DFT results

L12 Pt3Fe in Pm-3m, (111) surface, 6.7 Å film
functional: DFT-r2SCAN
remark: not the ground state
work function: 5.31 eV

ordered Ba₀.₅Ca₀.₅F₂ in R3̄m, (112̄0)-oriented surface, 4.2 Å film
functional: PW91
remark: doubtful: it includes the strain energy of another functional's geometry
surface energy: 0.44 J/m²

antifluorite Na2Se in Fm-3m, (110) surface, 14.5 Å film
functional: MS2
ionization energy: 4.73 eV

Ga₂AlP₂As in P3m1, (112̄0)-oriented surface, 5.9 Å film
functional: PBE+D3
ionization energy: 5.28 eV

PtCu₃ in P2/m, (100)-oriented surface, 8.4 Å film
functional: MACE-MPA-0 (machine-learned potential)
surface energy: 1.70 J/m²

Pb₂Si₃C₅ in C2
functional: DFT-PBE
bulk modulus: 156 GPa

K₂TiF₆ in P3̄m1, (101̄0)-oriented surface, 20.2 Å film
functional: DFT-PBE
ionization energy: 7.40 eV

ordered InTe₀.₅Se₀.₅ in R3m, freestanding sheet, 2 layers
functional: MACE-MPA-0+D3(BJ) (machine-learned potential)
cleavage energy: 0.31 J/m²

CrB-type ZrNi, (001)-oriented surface, 8.1 Å film
functional: DFT-PBE
work function: 3.89 eV

rutile TiO₂ in P4₂/mnm, (110)-oriented surface, 6.5 Å film
functional: DFT-r2SCAN
surface energy: 0.51 J/m²
observed: TiO2 (rutile, P42/mnm): mean surface energy = 2.2 J/m² (calorimetry)

B2AlAsSb2 in P3m1
functional: DFT-PBE
theoretical band gap: 0.61 eV

Ag2PdSn in Pmmn, (100) surface, 4.6 Å film
functional: DFT (LDA)
density of states within about 0.2 eV of the Fermi level: 0.540 states/eV per atom

ordered Sb₂S₀.₅SeTe₁.₅, Bi_Se (6-fold site) in a sheet, 1 in 4
functional: DFT (LDA)
remark: doubtful
work function: 5.35 eV

PbSn₃O₄ in Amm2
functional: DFT (LDA)
volume: 17.2 Å³ per atom

TiNiSi₄ in R3̄m, (112̄0)-oriented surface, 5.5 Å film
functional: DFT-PBE
remark: doubtful: it includes the strain energy of another functional's geometry
surface energy: 1.47 J/m²

zincblende GaAs
functional: DFT-PBEsol
volume: 23.0 Å³ per atom
observed: volume = 22.59 Å³/atom (diffraction)